formula & symmetry & experiment & method & calculated energy band gap [eV] \\
\hline
PtTe2 & P-3m1 & PtTe2 (layered 1T, P-3m1): band gap 0.5 eV (monolayer, scanning tunneling spectroscopy) & HSE06 hybrid DFT & 0.0 \\